Computed values

We ran DFT (PBE) on NbTa5N6 (space group Imm2, #44) ((001) biaxial strain, ε∥ = +1.6%, ε⊥ = 0) and found that its DOS near EF (about ±0.4 eV) is 0.127 states/eV per atom, its E_strain is 12.95 meV/atom and its mean in-plane stress (negative in compression) is 11.02 GPa. When Mn4LiNaS8 (space group F-43m, #216) is calculated with DFT (PBE) (remark: doubtful), the DOS near EF (about ±0.4 eV) is 0.471 states/eV per atom and the spin polarization near EF is -87.98 %. When Ti4GeSi7 (space group C2, #5) is calculated with DFT (PBEsol), the DOS near EF (about ±0.4 eV) is 0.350 states/eV per atom. We ran DFT (PBE) on Cd3Mn (space group P4/mmm, #123) and found that its DOS near EF (about ±0.4 eV) is 0.519 states/eV per atom and its maximum local spin moment is 3.691 Bohr magnetons. When Nb2Mo2S7Se (space group P3m1) is calculated with GFN1-xTB (tight binding), the DOS near EF (about ±0.4 eV) is 0.483 states/eV per atom. We ran DFT (PBEsol) on Sn3Cu2Ag10Sb (space group Pm, #6) (uniaxial [010] strain of -0.8%) and found that its DOS near EF (about ±0.4 eV) is 0.249 states/eV per atom, its E_strain is 0.288 meV/atom and its tension-positive uniaxial stress is -0.739 GPa. When TiW3Co8 (space group P-4m2) is calculated with r2SCAN meta-GGA, the DOS near EF (about ±0.4 eV) is 1.060 states/eV per atom, the spin polarization near EF is -17.73 % and the maximum local spin moment is 1.803 Bohr magnetons. When TlMg10As (space group Amm2, #38) is calculated with DFT (PBEsol), the DOS near EF (about ±0.4 eV) is 0.397 states/eV per atom. When Sb4GaAlAs6 (space group P3m1, #156) is calculated with DFT (PBE), the DOS near EF (about ±0.4 eV) is 0.310 states/eV per atom. We ran GFN1-xTB (tight binding) on W3NbSSe7 (space group P3m1, #156) (+2% [1-100] uniaxial strain, lateral dimensions fixed) and found that its DOS near EF (about ±0.4 eV) is 0.289 states/eV per atom, its E_strain is 3.441 meV/atom and its tension-positive uniaxial stress is 2.932 GPa. When ZrTiV2Co4Si4 (space group Pm) (-2% biaxial strain in the (001) plane) is calculated with DFT (PBE), the DOS near EF (about ±0.4 eV) is 0.804 states/eV per atom, the E_strain is 11.24 meV/atom and the mean in-plane stress (negative in compression) is -7.022 GPa. We ran DFT (PBEsol) on MoNbTaSi6 (space group P222_1, #17) (ordering with P2221 symmetry, 100% of pairs unlike) and found that its DOS near EF (about ±0.4 eV) is 0.320 states/eV per atom and its energy relative to the ordered P2 structure is 0.619 meV/atom. We ran BLYP on C14 Zn2Ti (under biaxial strain of +3% in the (0001) plane) (remark: doubtful) and found that its DOS near EF (about ±0.4 eV) is 1.149 states/eV per atom. We ran rVV10 on Ge2Au2Te5 (space group P3m1, #156) and found that its DOS near EF (about ±0.4 eV) is 0.547 states/eV per atom and its relative energy vs. the P-3m1 ordering with 29% heteroatomic pairs is 13.33 meV/atom. We ran r2SCAN meta-GGA on Nb4Pt3P8 (space group P-4m2) and found that its DOS near EF (about ±0.4 eV) is 0.424 states/eV per atom. We ran r2SCAN meta-GGA on Ni3CoGe2Si2 (space group Pmm2, #25) (uniaxial [010] strain of -3.6%) and found that its DOS near EF (about ±0.4 eV) is 0.348 states/eV per atom and its tension-positive uniaxial stress is -0.160 GPa. We ran DFT-LDA on MoTiTe4 (space group P2_1/m, #11) (under biaxial strain of +1.5% in the (001) plane) and found that its DOS near EF (about ±0.4 eV) is 0.468 states/eV per atom, its E_strain is 4.793 meV/atom and its mean in-plane stress (negative in compression) is 2.054 GPa. When SnGeSi (space group Pmm2, #25) is calculated with r2SCAN meta-GGA, the DOS near EF (about ±0.4 eV) is 0.071 states/eV per atom. We ran AM05 on Zr12MnCoTe4 (space group P-62m) and found that its DOS near EF (about ±0.4 eV) is 0.816 states/eV per atom. When Ru5Rh (space group Pmm2) is calculated with DFT (PBEsol), the DOS near EF (about ±0.4 eV) is 0.913 states/eV per atom. When NiRu3Si8 (space group Cmmm, #65) (pressure: 5 GPa) is calculated with optB88-vdW, the DOS near EF (about ±0.4 eV) is 0.414 states/eV per atom. When TiW3S6Se2 (space group P3m1, #156) is calculated with PBE+D3(BJ), the DOS near EF (about ±0.4 eV) is 0.169 states/eV per atom. When Rb2Cs2NCl (space group Pm, #6) is calculated with r2SCAN+rVV10, the DOS near EF (about ±0.4 eV) is 0.225 states/eV per atom. When FeO (iron(II) oxide) (space group R-3m, #166) is calculated with DFT (PBEsol), the DOS near EF (about ±0.4 eV) is 0.619 states/eV per atom and the maximum local spin moment is 3.230 Bohr magnetons. Measurements on FeO (Fm-3m) find an ordered moment of 4.03 μB (for Fe, for the composition Fe₀.₉₉O, at 8 K, by neutron diffraction, on a powder).